Simulation summary

WGeSi in Cmmm / PBE / density of states within about 0.4 eV of the Fermi level 0.215 states/eV per atom
BiSbSe2Te, sheet, two layers, turned 180°, Se over Te / HSEsol (remark: doubtful: it includes the strain energy of another functional's geometry) / binding energy of the two layers 0.061 J/m²
yttrium aluminum silicide (YAlSi) in Cmcm / LDA / volume 19 Å³ per atom [measured: volume 19.57 Å³/atom (diffraction)]
YTaO4 in P21 / PBE / mean distance from Ta to its 7 nearest neighbours 2.081 Å
magnesium lanthanum scandium oxide (MgLaScO<sub>4</sub>) in P4/nmm, periodic 2/2 multilayer / PBEsol / hole mass (harmonic mean over directions) 1.971 m_e
Fe2NiPt in Pmmm / SevenNet-l3i5 (machine-learned potential) (remark: doubtful: it relaxed to a cell whose proportions differ from the given one's by over 8%) / formation energy -0.2 eV per atom
ordered PbSe<sub>0.5</sub>S<sub>0.5</sub> in P4/nmm, periodic 2/2 multilayer / MACE-MPA-0 (machine-learned potential) / volume 29 Å³ per atom
Bi2SSe2, sheet, two layers, parallel, Se over Se / r2SCAN+rVV10 / electron affinity 5.0 eV
A15 Mo<sub>3</sub>Al in Pm-3n / r²SCAN / density 8.624 g/cm³ / mean distance to the nearest neighbour 2.548 Å / lattice constant a 4.949 Å / mean distance from Al to its 12 nearest neighbours 2.767 Å [measured: density 8.2 g/cm³, a = 4.95 Å (A15)]
indium(III) telluride (In<sub>2</sub>Te<sub>3</sub>), nanosheet, parallel-stacked bilayer, Te on top of Te / rVV10 / density of states within about 0.2 eV of the Fermi level 0.453 states/eV per atom
ordered Hf<sub>0.5</sub>Ti<sub>0.5</sub>TaN<sub>2</sub> in P2/m / SevenNet-0 (machine-learned potential) / shear modulus (Hill average) 85.45 GPa / Young's modulus (Hill average) 234.3 GPa / highest zone-centre vibration of the computed cell 525.2 cm⁻¹ / Poisson's ratio (Hill average) 0.371 / longitudinal speed of sound in a polycrystal 5.779 km/s / transverse speed of sound in a polycrystal 2.616 km/s
NbW in P4/mmm, 3 + 3 superlattice / PBE / volume 17 Å³ per atom
cubic silver oxide in Pn-3m / MACE-MPA-0+D3(BJ) (machine-learned potential) / volume 18 Å³ per atom [measured: volume 17.98 Å³/atom (diffraction)]
MnFeCoNi in Pmmn, 1 + 1 superlattice / r²SCAN (remark: doubtful: it includes the strain energy of another functional's geometry) / formation energy 0.0 eV per atom
Sc2CdHgIn2C4 in P-4m2, 1 + 1 superlattice / PBE / volume 18 Å³ per atom
CuGeO2 in P3m1 / LDA (remark: doubtful: the average over energy may be far from the value at the Fermi level itself, and can even change the other way) / density of states within about 0.4 eV of the Fermi level 0.550 states/eV per atom
InGaSSe, sheet, two layers, turned 180°, Se over In / RPBE+D3 (remark: doubtful) / ionization potential 6.3 eV
CoPtGeSi in P4mm / PBE (remark: doubtful) / density of states within about 0.4 eV of the Fermi level 0.527 states/eV per atom
ordered NiPdSi<sub>0.5</sub>Ge<sub>1.5</sub> in Pm, periodic 1/1 multilayer / r²SCAN / theoretical band gap 0.0 eV
Co-Ni-Pd compound CoNiPd in P3m1 / PET-OMat-S (machine-learned potential) / shear modulus (Hill average) 81.39 GPa / Young's modulus (Hill average) 212.5 GPa / elastic constant C11 314.4 GPa / elastic constant C12 131.7 GPa / elastic constant C13 102.4 GPa / elastic constant C33 333.8 GPa
Ru-Rh-Co-Ni compound RuRhCoNi in Pm, periodic 1/1 multilayer / PBE / net magnetic moment 0.6 μB per atom
ordered Zn<sub>0.25</sub>Cd<sub>0.25</sub>Hg<sub>0.5</sub>S in Pm, periodic 1/1 multilayer / PET-MAD-S 1.6 (machine-learned potential) / bulk modulus 60 GPa
KTlTeCl6 in F-43m, 1 + 1 superlattice / PW91 / theoretical band gap 2.2 eV
tin zinc selenide (SnZnSe<sub>2</sub>), nanosheet, parallel bilayer, Se-on-Zn stacking / PBE+D3 / theoretical smallest direct gap 0.830 eV